1. β-indium monoselenide (space group P63/mmc): r2SCAN+rVV10 hole mass (harmonic mean over directions) 0.220 m_e [experiment: InSe (3-layer polytype, R3m): hole mass 0.73 m_e (in the basal plane, photoluminescence of acceptor levels)]
2. Zn3Sn5O8 (space group P4mm): HSE06 hybrid DFT hole mass (harmonic mean over directions) 1.512 m_e
3. RbKPtTe2 (space group Imm2): SOGGA11 (remark: doubtful) hole mass (harmonic mean over directions) 1.137 m_e
4. GeBi2Se4 (space group R3m): TPSS (remark: doubtful: the gap is so narrow that the bands may be inverted) hole mass (harmonic mean over directions) 0.529 m_e
5. Hg2Zn3S4Se (space group Cm): r2SCAN meta-GGA hole mass (harmonic mean over directions) 0.292 m_e
6. LuMoN3 (space group R3c): DFT (PBEsol) (remark: doubtful) hole mass (harmonic mean over directions) 1.949 m_e
7. Al3Ga2N3As2 (space group C2): HSE06 hybrid DFT (remark: doubtful) hole mass (harmonic mean over directions) 2.122 m_e
8. Pb2Sb2O4ICl (space group Amm2): DFT (PBEsol) hole mass (harmonic mean over directions) 2.057 m_e, shear modulus (Hill average) 22.81 GPa, Young's modulus (Hill average) 58.59 GPa, highest zone-centre vibration of the computed cell 536.3 cm⁻¹, energy of mixing from PbSbO2I and PbSbO2Cl in the Cmcm structure 16.18 meV/atom, Poisson's ratio (Hill average) 0.284
9. Rb2InBiBr5Cl (space group P1): r2SCAN meta-GGA hole mass (harmonic mean over directions) 0.268 m_e, energy of mixing from Rb2InBiCl6 and Rb2InBiBr6 in the R3 structure -0.202 meV/atom
10. cubic perovskite cesium cadmium bromide (space group Pm-3m): DFT (PBEsol) (remark: doubtful) hole mass (harmonic mean over directions) 0.462 m_e
11. SrTl2O2 (space group R-3m): DFT-LDA hole mass (harmonic mean over directions) 0.636 m_e
12. K4Ag2SbBi (space group Amm2): r2SCAN meta-GGA hole mass (harmonic mean over directions) 1.410 m_e, shear modulus (Hill average) 9.30 GPa, Young's modulus (Hill average) 23.91 GPa, Poisson's ratio (Hill average) 0.285, longitudinal speed of sound in a polycrystal 2.726 km/s, transverse speed of sound in a polycrystal 1.494 km/s
13. B2NP (space group Pmc21): r2SCAN meta-GGA hole mass (harmonic mean over directions) 0.301 m_e
14. H3CdSI3 (space group P1), two-dimensional structure, thickness 1 layer: rVV10 hole mass (harmonic mean over directions) 1.117 m_e
15. Sc4CuAg3O8 (space group Imm2): r2SCAN meta-GGA hole mass (harmonic mean over directions) 1.717 m_e, energy of mixing from ScCuO2 and ScAgO2 in the P63/mmc structure 7.235 meV/atom
16. CuI (copper(I) iodide) (space group P-3m1), two-dimensional structure, thickness 1 layer: rVV10 hole mass (harmonic mean over directions) 0.542 m_e